First-principles data

Calculations on ReMo₃S₅Se₃ (Pm) (uniaxial [010] strain of -1%) with GFN1-xTB (tight binding) (remark: doubtful: it relaxed to a cell whose proportions differ from the given one's by over 8%) yield a V/N of 18.4 Å³ per atom.

With DFT-LDA, we obtain for Sn₅CdO₆ (Cm) (P = 10 GPa) a V/N of 14.2 Å³ per atom.

With LAK, we obtain for HgCsBr₃ (Pm3̄m) a V/N of 36.6 Å³ per atom. Measurements on it find a volume of 38.42 Å³/atom (diffraction).

Calculations on AlSc₅N₆ (R32) with TPSS yield a V/N of 13.0 Å³ per atom.

Calculations on CuPdCo (P3̄m1) (biaxial ε_∥ = -1.5%, (0001) plane) with DFT (PBEsol) yield a V/N of 12.1 Å³ per atom.

With DFT (PBEsol), we obtain for elemental gallium (Cmcm) a V/N of 18.2 Å³ per atom. Measurements on it find a volume of 18.68 Å³/atom (257 K, diffraction).

Calculations on ZnBa₂O₃ (C2/c) with MACE-MPA-0 (machine-learned potential) yield a V/N of 18.3 Å³ per atom. When it is measured, the volume is 17.36 Å³/atom (diffraction).

Calculations on BiMgSbSe₄ (C2/m) (uniaxial [100] strain of +1%) with MACE-MPA-0+D3(BJ) (machine-learned potential) yield a V/N of 26.2 Å³ per atom.

With MACE-MPA-0 (machine-learned potential), we obtain for GaAl₃As₄ (P3m1) a V/N of 23.6 Å³ per atom.

Calculations on CeOS (F4̄3m) with SevenNet-0 (machine-learned potential) yield a V/N of 18.5 Å³ per atom.

Calculations on WPN3 (Amm2) (-1% biaxial strain in the (010) plane) with DFT (PBEsol) yield a V/N of 13.2 Å³ per atom.

With PET-OMAD-S (machine-learned potential), we obtain for PtZn (P63/mmc) a V/N of 16.3 Å³ per atom. In experiments on PtZn (P4/mmm), the volume is 14.40 Å³/atom (diffraction).